Computed values

| Formula | Symmetry | Case | Functional | Remark | Result | experimental value |
|---|---|---|---|---|---|---|
| RuTiSr2O6 | I4/m, no. 87 | - | GGA-PBEsol | doubtful | density of states within about 0.2 eV of the Fermi energy 0.545 states/eV per atom | - |
| MoSe2 | - | sheet, on the lattice of MoS2 | HSE | - | calculated energy gap 1.94 eV | - |
| chromium(III) selenide (Cr2Se3) | R-3, no. 148 | - | SevenNet-0 (machine-learned potential) | - | average volume per atom 20.5 A^3/atom | volume = 19.49 Å³/atom (diffraction) |
| CaCu5-type Co5Y | - | (0001) biaxial strain, ε_∥ = -1.5%, ε_⊥ = 0 | LDA | - | density of states within about 0.2 eV of the Fermi energy 1.789 states/eV per atom; electron spin polarization in an energy window around E_F -56.21 %; maximum local spin moment 1.347 Bohr magnetons | unstrained Co5Y (P6/mmm): ordered moment = 1.77 μB (for Co, polarized neutron diffraction) |
| SnZr2HfTe8 | Cm, no. 8 | - | PBE+D3(BJ) | - | density of states within about 0.4 eV of the Fermi energy 0.401 states/eV per atom | - |
| PtZrSi2 | Pmn21, no. 31 | under biaxial strain of +3% in the (001) plane | SCAN | - | calculated energy gap 0.00 eV | - |
| Fe2PtNi | Pmmm | +3% biaxial strain in the (001) plane | LDA | - | density of states within about 0.2 eV of the Fermi energy 0.690 states/eV per atom; average Fermi velocity 3.795 10⁵ m/s; electron spin polarization in an energy window around E_F -42.21 %; maximum local spin moment 2.655 Bohr magnetons; strain-induced change in total energy 27.97 meV per atom | - |
| Al4FeHgS8 | F-43m, no. 216 | - | GGA-PBEsol | - | average volume per atom 18.4 A^3/atom | - |
| PbCaPBr | Pmm2, no. 25 | - | GGA-PBEsol | - | frequency of the lowest Γ-point optical mode (negative values denote imaginary frequencies) -27.70 cm⁻¹ | - |
| Pb2GeSn | Pmm2, no. 25 | - | GGA-PBE | - | average volume per atom 36.5 A^3/atom | - |
| AlIn2PAs2 | Cm, no. 8 | - | HSE06@PBE | - | calculated direct band gap 1.564 eV | - |
| Zn11Cd | Pmm2, no. 25 | under biaxial strain of -0.5% in the (100) plane | GGA-PBE | - | unit cell dimension a 2.805 Å; cell parameter along the b axis 13.83 Å; c lattice constant 4.818 Å; density 7.387 g cm⁻³; ⟨d_NN⟩ 2.742 Å; distance from cadmium to the closest atom in its first coordination shell 2.785 Å | - |